lead sulphide (PbS) in P2_1/m, #11, at a pressure of 1.5 GPa
functional: PET-OMAD-S (machine-learned potential)
remark: without LO-TO splitting
ω_max(Γ): 245 cm^-1
experiment: PbS (Fm-3m) at ambient pressure: highest zone-centre phonon 65 cm⁻¹ (at 300 K)

ordered Cd0.25Mg0.75O in P-4m2, #115
functional: AM05
remark: without LO-TO splitting
ω_max(Γ): 614 cm^-1

Ru3Si in Fm-3m, #225, lattice fixed to that of Fe3Si
functional: PBEsol
remark: without LO-TO splitting
ω_max(Γ): 411 cm^-1

Na2HgTe2 in I4/mmm, #139
functional: PET-OMAD-S (machine-learned potential)
remark: without LO-TO splitting
ω_max(Γ): 208 cm^-1

NiCo2In3 in P4/mmm, #123
functional: HSE06
remark: doubtful; without LO-TO splitting
ω_max(Γ): 174 cm^-1

MgVRh2 in P4/mmm, #123
functional: PBEsol
remark: without LO-TO splitting
ω_max(Γ): 305 cm^-1

Ca6Te2Se3 in C2/m, #12
functional: LDA
remark: without LO-TO splitting
ω_max(Γ): 248 cm^-1

MnCoPtNi in Pmmm, #47, -1.5% (001) biaxial strain
functional: HSE06
remark: without LO-TO splitting
ω_max(Γ): 260 cm^-1

MgPb3O4 in P-43m, #215
functional: r2SCAN
remark: without LO-TO splitting
ω_max(Γ): 454 cm^-1

HfSnO4 in Pmn21
functional: PBEsol
remark: without LO-TO splitting
ω_max(Γ): 670 cm^-1

MgTiPtCu in F-43m
functional: PBEsol
remark: without LO-TO splitting
ω_max(Γ): 309 cm^-1

marcasite iron ditelluride in Pnnm, #58, at a pressure of 1.5 GPa
functional: PBEsol
remark: without LO-TO splitting
ω_max(Γ): 284 cm^-1

sulfuric anhydride (SO3) in P2_1/c, #14
functional: SevenNet-l3i5+D3(BJ) (machine-learned potential)
remark: without LO-TO splitting
ω_max(Γ): 1430 cm^-1

RhPt2Zn in I-4m2
functional: PET-OMat-S (machine-learned potential)
remark: without LO-TO splitting
ω_max(Γ): 205 cm^-1

RbKZn2Sb2 in P-3m1
functional: LDA
remark: without LO-TO splitting
ω_max(Γ): 218 cm^-1

tantalum(V) oxide (Ta2O5) in Cmmm, #65, sheared by +3% between the [001] and [100] axes
functional: r2SCAN
remark: without LO-TO splitting
ω_max(Γ): 859 cm^-1

SrYIr4 in F-43m, #216
functional: PET-OMat-S (machine-learned potential)
remark: without LO-TO splitting
ω_max(Γ): 197 cm^-1

SrSnF6 in R-3m, #166
functional: r2SCAN
remark: without LO-TO splitting
ω_max(Γ): 601 cm^-1

1T-PdSe2 in P-3m1, -1% uniaxial strain along [0001]
functional: LDA
remark: without LO-TO splitting
ω_max(Γ): 232 cm^-1
experiment: unstrained PdSe2 (orthorhombic puckered pentagonal layered, Pbca): highest zone-centre phonon 271.5 cm⁻¹ (300 K, Raman)

HfVAl6 in P4/mmm
functional: PET-MAD-S 1.6 (machine-learned potential)
remark: without LO-TO splitting
ω_max(Γ): 359 cm^-1

SrVF6 in R-3m, +1% biaxial strain in the (11-20) plane
functional: r2SCAN
remark: doubtful: the cells may differ in a second way, such as a distortion that only some of them made, so their differences needn't come from the stated change; without LO-TO splitting
ω_max(Γ): 634 cm^-1

CrHfWN3 in P3m1, #156, lattice fixed to that of CrTiWN3
functional: r2SCAN
remark: without LO-TO splitting
ω_max(Γ): 717 cm^-1

Y2B in R-3m, #166
functional: SOGGA
remark: without LO-TO splitting
ω_max(Γ): 443 cm^-1

CuV2O4 in Fd-3m, #227
functional: r2SCAN
remark: not the ground state; without LO-TO splitting
ω_max(Γ): 624 cm^-1